rhombohedral Bi2Se3 [R-3m], sheet, 3 layers
functional: r2SCAN+D4
theoretical lowest direct band-gap energy E_dir: 0.615 eV
lab value: Bi2Se3 (tetradymite-type, 2 quintuple layers, R-3m): optical gap 0.8 eV (few layers, film, 2 layers, optical absorption)

YSeH [P-6m2], (11-20) surface, 5.7 Å film
functional: DFT-PBE
theoretical lowest direct band-gap energy E_dir: 1.216 eV

Ba3NBi [P63/mmc], (10-10) surface, 13.5 Å film
functional: DFT-PBE
theoretical lowest direct band-gap energy E_dir: 0.431 eV

Al5GaSb6 [Cm], (010) surface, 19.8 Å film
functional: DFT-r2SCAN
theoretical lowest direct band-gap energy E_dir: 1.277 eV